First-principles data

crystal & symmetry & theory & remark & V/N [Å^3/atom] & observed \\
\hline
ZnHg7Se4Te4 & P3m1 & GGA-PBEsol & - & 31 & - \\
Zn4Ir2Ca & I4/mmm, tetragonal & GGA-PBEsol & - & 15 & - \\
MgGeSbAs & I212121 & r²SCAN & - & 28 & - \\
ordered Mg0.5Cd0.5Te & I-42d, tetragonal & r²SCAN & - & 34 & - \\
Cu2AgNi & I4/mmm, tetragonal & r²SCAN+rVV10 & - & 12 & - \\
tetragonal WCaO4 & - & r²SCAN & - & 13 & volume 13.03 Å³/atom (diffraction) \\
Ti6SiC2N2 & C2/m, monoclinic & GFN1-xTB (tight binding) & doubtful: it relaxed to a cell whose proportions differ from the given one's by over 8% & 11 & - \\
Ti4CSb2 & I4/mmm, tetragonal & r²SCAN & - & 17 & - \\
AlGa2As3 & C2, monoclinic & DFT-LDA & - & 22 & - \\
Al4AgAu3La2 & P-4m2, tetragonal & r²SCAN & - & 21 & - \\
Ti2NiO5 & Cmcm, orthorhombic & r²SCAN & - & 11 & - \\
CuNi3Pt2 & P4/mmm, tetragonal & MACE-MPA-0 (machine-learned potential) & - & 13 & - \\
NiHfSi & R-3m, rhombohedral & GGA-PBEsol & - & 16 & - \\
CdAt2 & P-3m1, trigonal & r²SCAN+D3(BJ) & - & 39 & - \\
MnWTa2 & Fm-3m, cubic & GGA-PBEsol & - & 15 & - \\
PtPd5P & P4/mmm & PET-MAD-S 1.6 (machine-learned potential) & - & 15 & - \\
ZrTa2Al4 & I4/mmm & GGA-PBEsol & - & 17 & - \\
InAl3PAsSb2 & Amm2, orthorhombic & GGA-PBEsol & - & 26 & - \\
ZrSc3 & P-6m2, hexagonal & r²SCAN & - & 24 & - \\
Y6AgAuZn4 & I4/mmm & r²SCAN+rVV10 & - & 23 & - \\
Sn2GeSSe5 & Cm, monoclinic & r²SCAN+rVV10 & - & 25 & - \\
ZnSr2NAs & P21/m, monoclinic & GGA-PBEsol & - & 22 & - \\
Y3MnAl3Si2 & P-62m & MACE-MPA-0 (machine-learned potential) & not the ground state & 19 & - \\
CoTeO3 & Pnma, orthorhombic & N12 & not the ground state & 12 & - \\
InGa3S4 & Cm & r²SCAN+D3(BJ) & - & 23 & - \\
Al4FeSc2Ge2 & I4/mmm, tetragonal & GGA-PBEsol & - & 17 & - \\
AuPO4 & I-4 & MACE-MPA-0 (machine-learned potential) & - & 14 & - \\
AlCo8B3 & P422, tetragonal & MACE-MPA-0 (machine-learned potential) & - & 9 & - \\
Ga2Pu & Fd-3m, cubic & r²SCAN & - & 20 & - \\
Sn2TaHf2Se10 & C2/m, monoclinic & rVV10 & - & 26 & - \\
Hf4NbMoN6 & Amm2 & GGA-PBEsol & - & 11 & - \\
Pt5Se7Te3 & Cm & rVV10 & - & 23 & - \\